formula & space group & case & experimental value & theory & result \\
\hline
In3GaS4 & - & sheet, +1% biaxial strain in its plane & - & DFT (PBEsol) & energy relative to the unstrained cell 1.163 meV/atom; mean in-plane stress, positive in tension 0.838 N/m \\
SrCdSn2 & Amm2 & on the lattice of CaCdSn2 & - & DFT (PBE) & density of states within about 0.2 eV of the Fermi level 0.374 states/eV per atom; mean Fermi velocity 6.797 10⁵ m/s \\
ZrTiSi2 & Pmn21 & +1.6% biaxial strain in the (010) plane & - & PET-OMat-S (machine-learned potential) & volume 16.7 Å³/atom \\
B1 AlN & - & - & bulk modulus 295 GPa (powder, diamond anvil cell equation of state) & PBE+D3 & bulk modulus 262 GPa \\